Simulation summary

Task: estimate the rVV10 result for Pt3TeS3Se2 (Cm).
Answer: V/N 21.0 A^3/atom

Task: estimate the HSE result for LaGa (P2_1/m).
Answer: V/N 28.4 A^3/atom

When TaN (P-62m) is measured, the volume is 11.34 Å³/atom (diffraction).
Task: estimate the SG4 result for TaN (P-62m).
Answer: V/N 11.2 A^3/atom

In experiments on CaF2 (Fm-3m), the volume is 13.50 Å³/atom (100 K, diffraction).
Task: estimate the AFQMC result for cubic calcium fluoride.
Answer: V/N 13.5 A^3/atom

Q: What does SOGGA give for SnSiC (P-3m1) (-1.5% uniaxial strain along [1-100])?
A: The V/N is 17.3 A^3/atom.

Task: estimate the r²SCAN+SOC result for Ca2AuSn (P4/mmm).
Answer: V/N 25.6 A^3/atom

Q: What does r²SCAN give for Rh3P2 (P-4m2)?
A: The V/N is 13.9 A^3/atom.

Q: What does OFR2 give for SrNiGa3 (I4mm)?
A: The V/N is 18.6 A^3/atom.